DFT results

compound; space group; case; functional; remark; calculated Eg [eV]; experimental value
cubic TeTi; F4̄3m; -; GGA-PBEsol; -; 0.00; -
rhombohedral BiLiO₆Pb₂; R3; (0001) in-plane biaxial strain of -1%; HSE06@PBE; doubtful: the step to a band edge, which was taken from another method's bands, may not hold here; 1.42; -
tetragonal CNTaTi; P4/mmm; using the TiHfCN cell parameters; revPBE; -; 0.00; -
trigonal ordered WSe₁.₅Te₀.₅; P3m1; -; PBE0@PBE; -; 1.79; -
orthorhombic Si₂TiV; Pmm2; (010) in-plane biaxial strain of +1.2%; GGA-PBEsol; -; 0.00; -
rhombohedral Co₃S₂Sn₂; R3̄m; spin-restricted; LDA+U; -; 0.00; Co3S2Sn2 (R-3m): band gap 0 eV (metallic, no gap)
cubic ordered In₀.₇₅Ga₀.₂₅P; P4̄3m; uniaxially strained by -2.4% along [110]; GW (G0W0@PBE); -; 1.30; In0.75Ga0.25P (P63mc): band gap 1.6 eV (nanostructure, 10 K, photoluminescence assigned to band-to-band emission)
delta2-MoN; -; uniaxially strained by -2.4% along [0001]; DFT-LDA; -; 0.00; unstrained MoN (P63mc): band gap 0 eV (a metal, no gap)
tetragonal BaO₆SrZr₂; P4/mmm; at 4.5 gigapascals; TPSS; -; 3.49; -
trigonal CdMgO₄Zn₂; P3m1; (0001) in-plane biaxial strain of +1.5%; mBJ; -; 1.90; -
rhombohedral ordered W₀.₅Mo₀.₅S₂; R3m; uniaxially strained by -0.75% along [11̄00]; GFN1-xTB (tight binding); doubtful: it relaxed to a cell whose proportions differ from the given one's by over 8%; 1.00; W0.5Mo0.5S2 (R3m): optical gap 1.87 eV (nanostructure, 1 layer, 295 K, reflectance contrast)
hexagonal BaHfO₉Si₃; P6̄c2; (0001) in-plane biaxial strain of +1.6%; mBJ; -; 7.06; -
In3GaTe2S2; P3m1; -0.75% biaxial strain in the (0001) plane; r2SCAN+D3(BJ); -; 0.88; -
Co3Ni2Si10; Immm; +1% biaxial strain in the (001) plane; GGA-PBEsol; -; 0.00; -
MgZnO2; P3m1; -1.5% uniaxial strain along [1-100]; GW (G0W0@LDA); -; 3.63; MgZnO2 (alloy, P63mc): band gap 4.5 eV (film)
rhombohedral LaO₆SbTi₂; R3; -; GGA-PBEsol; doubtful; 0.00; -
Cs2HfCl6; Fm-3m; on the lattice of Cs2GeCl6; HSE06@PBE; -; 5.79; unstrained Cs2HfCl6 (Fm-3m): optical gap 5.6 eV (powder, photoluminescence excitation maximum of the intrinsic 375 nm emission)
MoTe₂; -; 2D sheet; HSE06@PBE; -; 1.62; -
hexagonal NbS₂Te₂W; P6̄m2; +2.25% shear deformation between [112̄0] and [0001]; LAK; -; 0.00; -
rhombohedral BiGaInSb; R3m; (101̄0) in-plane biaxial strain of +3%; GGA-PBE; -; 0.00; -
trigonal ordered GaTe₀.₅Se₀.₅; P3̄m1; -; GLLB-SC; -; 0.91; GaTe0.5Se0.5 (alloy, monoclinic, C2/m): band gap 1.8 eV (nanostructure, photoluminescence)
stannite-type CdCu₂SnTe₄; -; at 1 gigapascals; GGA-PBE; -; 0.00; -
4H-CSi; -; (0001) in-plane biaxial strain of +1.6%; HSE06@PBE; -; 3.12; unstrained CSi (4H, P63mc): band gap 3.2 eV (298 K)
kesterite Cu₂Se₄SnZn; I4̄; uniaxially strained by -1% along [110]; DFT-LDA; -; 0.00; unstrained Cu2Se4SnZn (tetragonal, I-4): band gap 1.0 eV